Computed values

compound	symmetry	case	method	remark	result	measured
LaIr2Al2	P4/nmm	(100) surface, 10.7 Å film	DFT-r2SCAN	-	work function φ 3.9 eV	-
VW2Si6(001) surface	No. 21	19.3 Å slab	HISS	-	work function φ 4.4 eV	-
In8P2As3Sb3	No. 8	Pb(In) (site 1 of 8), 1 out of 24	DFT-r2SCAN	-	a 7.639 Å; b 4.412 Å; lattice parameter c 29.06 Å; doped-site bond distance d_avg, averaged over the 4 nearest neighbours 2.860 Å; relative change in mean atomic volume 0.840 %	-
B19 TiPd	Pmma	Zr substituting for Ti, 1 in 16	DFT-r2SCAN	-	ΔE_sub -0.1 eV	-
Ba2Ca3Ag2(110) surface	No. 12	4.2 Å slab	r2SCAN+SOC	-	density of states within about 0.2 eV of the Fermi energy 0.968 states/eV per atom	-
PdCo2Ge2(100) surface	No. 127	13.6 Å slab	DFT-PBEsol	-	density of states within about 0.2 eV of the Fermi energy 0.692 states/eV per atom; spin polarization P close to the Fermi level -9.37 %; largest on-site spin moment 0.990 Bohr magnetons	-
chalcopyrite silver gallium selenide	No. 122	-	r2SCAN0	-	calculated largest eigenvalue gap in the neighborhood of the Fermi level 2.460 eV; calculated E_gap (HOMO-LUMO) 2.460 eV	band gap 1.83 eV (direct)
Ra2TeF2(100) surface	No. 139	8.9 Å slab	DFT-HSE06	-	surface formation energy 0.6 J/m2	-
Ag2B2S3Se	No. 5	As(S) (site 2 of 2), 1 out of 12	DFT-r2SCAN	-	net magnetic moment of the simulation cell (spin only) 0.999 Bohr magnetons; largest on-site spin moment 0.280 Bohr magnetons	-
YCuSnS3	No. 40	-	DFT-PBEsol	-	mean atomic volume 21 Å³ per atom	-
CoSn4	Ccce	(010) surface, 5.7 Å film	DFT-r2SCAN	doubtful: this method may have relaxed the cell to another structure than the given one	work function φ 4.3 eV	-
IrSbS(100) surface	No. 29	6.0 Å slab	DFT-HSE06	-	mean nearest-neighbour (NN) spacing 2.377 Å; height difference between the highest and lowest nuclei in the film 4.521 Å; min. internuclear distance 2.289 Å	-
Ba2MgBi2	No. 36	-	MACE-MPA-0+D3(BJ) (machine-learned potential)	-	mean atomic volume 39 Å³ per atom	-
MgLaAu4Zn2	No. 166	Mn(Mg), 1 out of 4	AM05	-	density of states within about 0.4 eV of the Fermi energy 0.447 states/eV per atom; spin polarization P close to the Fermi level -5.65 %; net magnetic moment of the simulation cell (spin only) 4.016 Bohr magnetons; largest on-site spin moment 3.863 Bohr magnetons	-
WMo4S4Se6	-	As(S) (site 4 of 4) in a sheet, As doping level: 12.5%	DFT-PBEsol	-	calculated largest eigenvalue gap in the neighborhood of the Fermi level 1.518 eV; calculated E_gap (HOMO-LUMO) 0.000 eV	-
KTaO3 (potassium tantalate)	No. 221	Nb(K), 1 out of 8	DFT-r2SCAN	doubtful: the moment doesn't fit the electron count, so bands are partly filled on this k-mesh	calculated largest eigenvalue gap in the neighborhood of the Fermi level 1.636 eV; calculated E_gap (HOMO-LUMO) 0.000 eV	undoped KTaO3 (Pm-3m): band gap 3.55 eV (295 K, spectroscopic ellipsometry)
Pt3SSe3Te2	Cm	Sb substituting for Te (site 2 of 2), 1 in 12	r2SCAN+D3(BJ)	-	a 12.13 Å; b 3.815 Å; lattice parameter c 8.435 Å; doped-site bond distance d_avg, averaged over the 3 nearest neighbours 2.644 Å; relative change in mean atomic volume -0.857 %	-
Sr2Cu2ZnO2Se2(100) surface	No. 139	8.1 Å slab	DFT-HSE06	-	surface formation energy 0.8 J/m2	-
Pt3Si(100) surface	No. 62	8.3 Å slab	DFT-PBEsol	-	surface formation energy 2.0 J/m2	-
Fe2Pt3Cu	No. 123	-	DFT-r2SCAN	-	net magnetization 1.2 Bohr magnetons per atom	-
Mo4TeS7	No. 160	-	r2SCAN+rVV10	-	hole effective mass (harmonic mean over directions) 0.886 m₀; mixing enthalpy with respect to R3m MoS2 and R3m MoTe2 12.65 meV per atom	-
stannite silver zinc tin sulfide	-	Ge(Sn), 1 out of 4	B3LYP	-	calculated largest eigenvalue gap in the neighborhood of the Fermi level 1.636 eV; calculated E_gap (HOMO-LUMO) 1.636 eV	-
CoCu6	No. 166	-	DFT-r2SCAN	-	a 2.514 Å; lattice parameter c 43.65 Å; crystallographic density D_x 9.181 g/cc; mean nearest-neighbour (NN) spacing 2.514 Å; min. internuclear distance 2.514 Å	-
WRu2(001) surface	No. 141	11.7 Å slab	DFT-r2SCAN	-	density of states within about 0.2 eV of the Fermi energy 0.822 states/eV per atom	-